Computed values

With PET-MAD-S 1.6 (machine-learned potential), we obtain for YSc4N5 (space group R-3m) an atomic volume of 11.9 A^3/atom.
Calculations on Ga5AlN5P (space group P3m1, #156) (sheared by +2.25% between the [1-100] and [11-20] axes) with revPBE+D3(BJ) yield a density of states N(E) averaged over approximately E_F ± 0.4 eV of 0.046 states/eV per atom.
Calculations on the tantalum vanadium oxide TaVO5 (space group I4mm, #107) (under 4 GPa pressure) with rev-vdW-DF2 yield an atomic volume of 16.5 A^3/atom. As measured, TaVO5 (Pnma) at ambient pressure has a volume of 16.19 Å³/atom (diffraction).
Calculations on the gallium aluminum arsenide GaAlAs2 (space group P3m1, #156) with PBEsol+D3(BJ) yield a formation energy of -0.30 eV per atom.
Calculations on the palladium boride Pd5B (space group I4/mmm, #139) (under uniaxial strain of +2.4% in the [110] direction, other dimensions fixed) with PBE yield an average distance from each atom to its closest neighbor of 2.265 angstrom, a minimum distance from B to its nearest neighbors of 1.978 angstrom and a longest B bond length in the first coordination shell of 2.254 angstrom.
Calculations on NbTi3Si2Ge2 (space group Pmmm, #47) with PET-OMat-S (machine-learned potential) yield a bulk modulus of 127 GPa.
With PBEsol, we obtain for TiNbO4 (space group P-4m2) an atomic volume of 10.1 A^3/atom.
Calculations on SiSn (space group R-3m) with LDA yield a bulk modulus of 59 GPa.